Calculated properties

* cubic potassium titanium selenide (K$_{4}$TiSe$_{4}$) (P$\bar{4}$3m, no. 215): GGA-PBEsol (remark: doubtful) m$_{e}$* 1.67 m_e
* rhombohedral hafnium nitride (Hf$_{3}$N$_{2}$) (R3m, no. 160): GGA-PBE average DOS within approximately ±0.2 eV of the Fermi level 0.596 states/eV per atom
* cubic Ni$_{3}$NCl$_{3}$ (Pm$\bar{3}$m, no. 221): PET-OMat-S (machine-learned potential) formation energy 0.1 eV/atom
* rhombohedral Bi$_{2}$Te$_{3}$ (bismuth telluride) (R$\bar{3}$m, no. 166): PBE+D3(BJ) computed VBM–CBM gap 0.2 eV [experiment: band gap = 0.17 eV (rhombohedral tetradymite)]
* orthorhombic Pt-Cd-Ga compound Pt$_{3}$Cd$_{3}$Ga$_{2}$ (Pmm2, no. 25): GGA-PBE (remark: doubtful: it includes the strain energy of another functional's geometry) formation energy -0.2 eV/atom
* BaCu2O2 (I41/amd), -1.5% biaxial strain in the (100) plane: PW91 directionally averaged hole effective mass (harmonic mean) 0.862 m_e
* trigonal NbWCN (P3m1, no. 156), +2.25% biaxial strain parallel to (0001), zero out-of-plane strain: GGA-PBE average DOS within approximately ±0.2 eV of the Fermi level 0.157 states/eV per atom, ⟨v$_{F}$⟩ 3.063 10⁵ m/s, energy difference ΔE with respect to the unstrained lattice 26.60 meV/atom, half-trace of the in-plane stress tensor (compression negative) 16.81 GPa
* CaLaAlO4 (I4mm): r2SCAN+rVV10 volume per atom 12 Å³ per atom
* tetragonal WS$_{3}$ (tungsten trisulfide) (P4/ncc, no. 130), at 3 gigapascals: GGA-PBEsol volume per atom 21 Å³ per atom
* trigonal SnSi$_{4}$C$_{5}$ (P3m1, no. 156), -1% uniaxial strain parallel to [1$\bar{1}$00]: GFN1-xTB (tight binding) volume per atom 12 Å³ per atom
* Li3Ni4NbO8 (C2/m), no spin: GGA-PBE (remark: doubtful) average DOS within approximately ±0.4 eV of the Fermi level 0.422 states/eV per atom, ΔE relative to the ferromagnetic (FM) start -48.09 meV per Ni atom
* CuSn3O4 (P4mm), +0.8% biaxial strain in the (001) plane: r2SCAN+D3(BJ) volume per atom 16 Å³ per atom
* rhombohedral indium aluminum oxide (InAlO$_{3}$) (R3c, no. 161): GW (G0W0 from PBE) computed lowest direct bandgap 4.106 eV
* La2TiBiO6 (R3): SevenNet-0 (machine-learned potential) formation energy -2.8 eV/atom
* Mg3Sb2 (P-3m1): GGA-PBEsol formation energy -0.4 eV/atom [experiment: formation enthalpy = -68 kcal/mol, or -0.59 eV/atom]
* trigonal SnGeSe$_{4}$ (P$\bar{3}$m1, no. 164): rev-vdW-DF2 volume per atom 24 Å³ per atom